First-principles data

HgPb3S4 (P-43m)
functional: DFT-r2SCAN
density: 5.938 g/cm³
mean distance to the nearest neighbour: 2.693 Å
lattice constant a: 6.429 Å
mean distance from Hg to its 4 nearest neighbours: 2.598 Å
mean distance from Pb to its 4 nearest neighbours: 2.851 Å

Au2AgSn3In2 (P-4m2)
functional: DFT-PBEsol
density: 10.34 g/cm³
mean distance to the nearest neighbour: 3.050 Å
lattice constant a: 4.559 Å
lattice constant c: 8.406 Å
mean distance from the Sn site to its 12 nearest neighbours: 3.166 Å

YIn (Cmcm)
functional: DFT-PBEsol
density: 6.354 g/cm³
mean distance to the nearest neighbour: 3.059 Å
lattice constant a: 3.903 Å
lattice constant b: 11.79 Å
lattice constant c: 4.627 Å
mean distance from the In site to its 2 nearest neighbours: 2.969 Å

SrNi2Sb2 (P-3m1)
functional: DFT-PBEsol
density: 6.541 g/cm³
mean distance to the nearest neighbour: 2.637 Å
lattice constant a: 4.259 Å
lattice constant c: 7.250 Å
mean distance from the Ni site to its 7 nearest neighbours: 2.806 Å

CsRbSr2P2 (P4mm)
functional: DFT-HSE06
density: 3.292 g/cm³
mean distance to the nearest neighbour: 3.184 Å
lattice constant a: 5.373 Å
lattice constant c: 7.958 Å
mean distance from the P site to its 5 nearest neighbours: 3.134 Å

rock-salt indium phosphide, -1% biaxial strain in the (110) plane
functional: DFT-r2SCAN
density: 5.907 g/cm³
mean distance to the nearest neighbour: 2.720 Å
shortest distance from P to its first shell of neighbours: 2.720 Å
longest distance from P to its first shell of neighbours: 2.745 Å
strain normal to the (110) plane: 0.783 %
measured: unstrained InP (F-43m): density 4.787 g/cm³ (300 K)

ordered Nb0.5Ta0.5Ru2 (Amm2)
functional: DFT-r2SCAN
density: 12.25 g/cm³
mean distance to the nearest neighbour: 2.567 Å
lattice constant a: 4.379 Å
lattice constant b: 3.131 Å
lattice constant c: 13.40 Å
mean distance from Ta to its 8 nearest neighbours: 2.655 Å

pyrite-type platinum diantimonide
functional: DFT-r2SCAN
density: 10.59 g/cm³
mean distance to the nearest neighbour: 2.697 Å
lattice constant a: 6.504 Å
mean distance from the Sb site to its first shell of neighbours: 2.697 Å
measured: density 10.964 g/cm³ (300 K), a = 6.44 Å

SrTiCl6 (R-3m)
functional: DFT-r2SCAN
density: 2.208 g/cm³
mean distance to the nearest neighbour: 2.425 Å
lattice constant a: 11.18 Å
lattice constant c: 7.263 Å
mean distance from the Cl site to its first shell of neighbours: 2.351 Å

WMoN (Imma)
functional: DFT-r2SCAN
density: 13.41 g/cm³
mean distance to the nearest neighbour: 2.116 Å
lattice constant a: 4.186 Å
lattice constant b: 4.245 Å
lattice constant c: 8.191 Å
mean distance from the W site to its 3 nearest neighbours: 2.115 Å

Au2Al (P6_3/mmc)
functional: DFT-PBEsol
density: 13.63 g/cm³
mean distance to the nearest neighbour: 2.584 Å
lattice constant a: 3.184 Å
lattice constant c: 11.68 Å
mean distance from the Al site to its 6 nearest neighbours: 2.584 Å

YSeF (P4/nmm)
functional: DFT-HSE06
density: 4.858 g/cm³
mean distance to the nearest neighbour: 2.736 Å
lattice constant a: 4.564 Å
lattice constant c: 6.134 Å
mean distance from the Se site to its 4 nearest neighbours: 2.793 Å

La3P2Se (Immm)
functional: DFT-r2SCAN
density: 5.500 g/cm³
mean distance to the nearest neighbour: 2.995 Å
lattice constant a: 4.288 Å
lattice constant b: 6.076 Å
lattice constant c: 12.92 Å
mean distance from the Se site to its 6 nearest neighbours: 3.091 Å

LuMn2O6 (P-31m)
functional: DFT-PBEsol
density: 6.585 g/cm³
mean distance to the nearest neighbour: 1.896 Å
lattice constant a: 4.848 Å
lattice constant c: 4.719 Å
mean distance from the Lu site to its 6 nearest neighbours: 2.213 Å

TiIrRhAl6 (P4mm)
functional: DFT-r2SCAN
density: 5.297 g/cm³
mean distance to the nearest neighbour: 2.546 Å
lattice constant a: 4.281 Å
lattice constant c: 8.638 Å
mean distance from the Rh site to its 10 nearest neighbours: 2.617 Å

Ca2CuO2Br (R-3m)
functional: DFT-r2SCAN
density: 3.697 g/cm³
mean distance to the nearest neighbour: 2.179 Å
lattice constant a: 3.783 Å
lattice constant c: 27.79 Å
mean distance from the Br site to its 6 nearest neighbours: 3.103 Å